Computed values

compound  symmetry  system  method  computed band gap [eV]  expt.
silicon dioxide (SiO$_2$)  Pna2$_1$  (010) surface plane, slab thickness = 17.8 Å  PBE0@PBE  6.44  bulk SiO2 (amorphous, fused silica): band gap 9.0 eV (298 K)
Ge$_2$BiSbS$_5$  Cm  -  r2SCAN meta-GGA  0.48  -
scandium niobate (ScNbO$_4$)  Pc  -  r2SCAN meta-GGA  3.14  ScNbO4 (monoclinic wolframite-type, P2/c): band gap 4.8 eV (powder, UV-vis diffuse reflectance)
Hf$_3$TaS$_3$Se$_5$  Pm  free-standing 2D crystal, 2-layer stack  vdW-DF-cx  0.00  -
cesium hexafluoroantimonate (CsSbF$_6$)  R$\bar{3}$  (11$\bar{2}$0) surface plane, slab thickness = 12.2 Å  HSE06@PBE  7.40  -
TiTaS2  Imm2  (100) surface, 4.9 Å film  DFT (PBE)  0.00  -
aluminum nitride (AlN)  -  -  DFT (PBEsol)  3.90  band gap 6.02 eV
cubic tin(II) telluride  -  -  DFT (PBEsol)  0.00  band gap 0.18 eV (NaCl type, 300 K)
Ti2Co2SbAs  P-4m2  -  GW (G0W0@PBE)  1.39  -
PbCd$_2$SeTe$_2$  Cm  -  PBE0  2.40  -
AlSb  F-43m  (110) surface, 4.4 Å film  HSE06@PBE  2.09  bulk AlSb (F-43m): band gap 1.6 eV (300 K)
RbAlO2  Pna21  (100) surface, 8.5 Å film  HSE06@PBE  3.74  -